formula	space group	system	theory	remark	result	measured
ScAs	P63/mmc, No. 194	started as NiAs type	MACE-MPA-0 (machine-learned potential)	-	volume 22 A^3/atom	ScAs (Fm-3m): volume = 20.39 Å³/atom (diffraction)
β-Sn	I41/amd	+2% biaxial strain in the (001) plane	PET-MAD-S 1.6 (machine-learned potential)	-	total energy per atom referenced to zero strain 6.528 meV atom⁻¹; half-trace of the in-plane stress tensor (compression negative) 1.820 GPa	-
Mg3Cd4HgSe8	Pm, No. 6	-	DFT-LDA	-	calculated VBM–CBM gap 0.7 eV	-
YRu2Si2	I4/mmm	at 4 GPa	DFT-LDA	-	calculated VBM–CBM gap 0.0 eV	-
rutile SnO2	P42/mnm	-2.4% biaxial strain in the (110) plane	LAK	-	total energy per atom referenced to zero strain 26.97 meV atom⁻¹; half-trace of the in-plane stress tensor (compression negative) -14.86 GPa	-
cubic Laves phase HfCo2	-	-	DFT (PBE)	doubtful: the average over energy may be far from the value at the Fermi level itself, and can even change the other way	D(E) averaged from about 0.2 eV below to about 0.2 eV above E_F 1.278 states/eV per atom; electron spin polarization in an energy window around E_F -43.18 %	-
W3CrO12	P4mm	at 4 GPa	DFT (PBEsol)	doubtful	volume 13 A^3/atom	-
NiCu2Li	P4/mmm, No. 123	on the lattice of NiCu2Zn	DFT (PBEsol)	-	total magnetic moment per atom 0.0 μ_B/atom	-
CuBaH3	Pm-3m, No. 221	-	vdW-DF-cx	-	formation energy -0.4 eV per atom	-
In2Al8P5Sb5	Cm, No. 8	+3% uniaxial strain along [010]	DFT (r2SCAN)	-	longest In bond length in the first coordination shell 2.799 Å; avg. transverse strain ε_T -0.766 %	-
HgPbSe2	P3m1	-	DFT (PBE)	doubtful	hole conductivity effective mass (directional harmonic mean) 0.591 m0	-
MoVSe4	P-6m2, No. 187	-	vdW-DF-cx	-	largest on-site spin moment 0.928 μ_B	-